DFT results

Formula	Symmetry	System	experimental value	Functional	Result
ordered Ga₀.₅Al₀.₅Sb	C2/m	-	-	r²SCAN	lowest optical phonon frequency at Γ (imaginary shown as negative) 36.18 1/cm
TlAlAs2	P4/mmm	at 1.5 GPa	-	revPBE	lowest optical phonon frequency at Γ (imaginary shown as negative) 22.26 1/cm
PdO	P4₂/mmc	on the lattice of NiO	-	GGA-PBEsol	lowest optical phonon frequency at Γ (imaginary shown as negative) 164.6 1/cm
AlTi₄N₅	C2/m	-	-	MACE-MPA-0 (machine-learned potential)	lowest optical phonon frequency at Γ (imaginary shown as negative) 146.0 1/cm
WMoS3Se	P3m1	+3% biaxial strain in the (0001) plane, other dimensions held	-	PBE+D3(BJ)	lowest optical phonon frequency at Γ (imaginary shown as negative) 25.36 1/cm
LiBGeO₄	I4̄	-2.4% biaxial strain in the (001) plane	-	SevenNet-0 (machine-learned potential)	lowest optical phonon frequency at Γ (imaginary shown as negative) 218.9 1/cm
AlYO₃	R32	at 6 GPa	AlYO3 (Pnma) at ambient pressure: refractive index 1.95 (single crystal, at 370 nm, Ce-activated), size of the birefringence 0.017 (single crystal, at 589 nm); AlYO3 (orthorhombic distorted perovskite (Pbnm), Pnma) at ambient pressure: electronic permittivity 3.625 (single crystal, along b, 300 K, spectroscopic ellipsometry)	GGA-PBEsol	lowest optical phonon frequency at Γ (imaginary shown as negative) 120.4 1/cm; direction-averaged optical dielectric constant 3.964; static refractive index n(0) averaged over directions 1.991; birefringence (ne − no) -0.086
antiperovskite Na₃OCl	-	+2% biaxial strain in the (001) plane, other dimensions held	-	LDA	lowest optical phonon frequency at Γ (imaginary shown as negative) 64.04 1/cm; direction-averaged optical dielectric constant 2.976; static refractive index n(0) averaged over directions 1.725; birefringence (ne − no) -0.004
L10 FeNi	-	-0.5% biaxial strain in the (001) plane	-	EAM (force field)	lowest optical phonon frequency at Γ (imaginary shown as negative) 197.8 1/cm
MnCl₂	R3̄m	on the lattice of CoCl2	-	LDA	lowest optical phonon frequency at Γ (imaginary shown as negative) 160.5 1/cm
InGaSe2	R3m	+3% biaxial strain in the (0001) plane	-	PBE+D3(BJ)	lowest optical phonon frequency at Γ (imaginary shown as negative) 46.02 1/cm
Heusler TiCo2Sn	Fm-3m	-	-	r²SCAN	lowest optical phonon frequency at Γ (imaginary shown as negative) 211.9 1/cm
AlGaO3	R3c	-	-	GGA-PBEsol	lowest optical phonon frequency at Γ (imaginary shown as negative) 189.2 1/cm
GeSb₂Se₄	I4̄m2	-	-	PW91	lowest optical phonon frequency at Γ (imaginary shown as negative) -112.0 1/cm
Mn₆Fe₃GeSi₂	P3̄m1	-	-	MACE-MPA-0 (machine-learned potential)	lowest optical phonon frequency at Γ (imaginary shown as negative) 85.67 1/cm
LuKS₂	R3̄m	+3% biaxial strain in the (10-10) plane	-	GGA-PBEsol	lowest optical phonon frequency at Γ (imaginary shown as negative) 85.67 1/cm; direction-averaged optical dielectric constant 5.037; static refractive index n(0) averaged over directions 2.244